Calculated properties

Calculations on C1 N1 Nb2 Ta2 (space group Pm) with DFT (r2SCAN) yield a volume of 13.7 Å³/atom.
In experiments on Hf1 O2 (P21/c), the volume is 11.53 Å³/atom (diffraction). Calculations on Hf1 O2 (space group Pa3̄) with DFT (LDA) yield a volume of 11.1 Å³/atom.
Calculations on Co1 Rh1 Ta1 (space group C2/m) (-0.5% isotropic strain within the (001) plane) with DFT (PBEsol) yield a volume of 13.5 Å³/atom.
Calculations on BaAs2Sb (space group C2/m) with DFT (PBEsol) yield a volume of 29.3 Å³/atom.
Calculations on Be2 N3 P1 (space group Cmc2₁) with DFT (PBEsol) yield a volume of 7.8 Å³/atom.
Calculations on Ag1 As1 Na2 O4 (space group I4̄) with BEEF-vdW yield a volume of 14.9 Å³/atom.
In the lab, Zn2SiO4 (R-3) shows a volume of 12.42 Å³/atom (diffraction). With TPSS, we obtain for Zn2SiO4 (space group Cmmm) a volume of 9.7 Å³/atom.
With MACE-MPA-0 (machine-learned potential), we obtain for Ca2 Mg1 O3 (space group P3̄m1) a volume of 12.6 Å³/atom.
Calculations on Mg2 S3 Se1 Zn2 (space group Pm) with DFT (r2SCAN) yield a volume of 21.9 Å³/atom.
With DFT (r2SCAN), we obtain for Cu4 Ru1 (space group R3̄m) a volume of 12.1 Å³/atom.
With MACE-MPA-0 (machine-learned potential), we obtain for As1 Ca3 Ga1 O3 (space group P6₃/mmc) a volume of 20.4 Å³/atom.
With DFT (LDA), we obtain for Mg3 N1 Tl1 (space group Pm3̄m) a volume of 16.0 Å³/atom.
With DFT (PBEsol), we obtain for YZrIr2Ga (space group F222) a volume of 19.3 Å³/atom.
Measurements on Cu1 Hf2 Sb3 (P-4m2) find a volume of 22.03 Å³/atom (diffraction). With DFT (r2SCAN), we obtain for Cu1 Hf2 Sb3 (space group P4̄m2) a volume of 21.7 Å³/atom.
With r2SCAN+D3(BJ), we obtain for Mg2Cl3Br (space group Pmm2) a volume of 27.0 Å³/atom.
Calculations on Ba1 Bi1 Ca1 Sn1 (space group Pmmm) with DFT (r2SCAN) yield a volume of 34.0 Å³/atom.